DFT-r2SCAN gives PrSmPt [Pnma, No. 62] an average volume per atom of 27.1 A^3/atom.
When MgTe (P63mc) is measured, the volume is 33.00 Å³/atom (diffraction). DFT-r2SCAN predicts that NiAs-type magnesium telluride has an average volume per atom of 26.3 A^3/atom.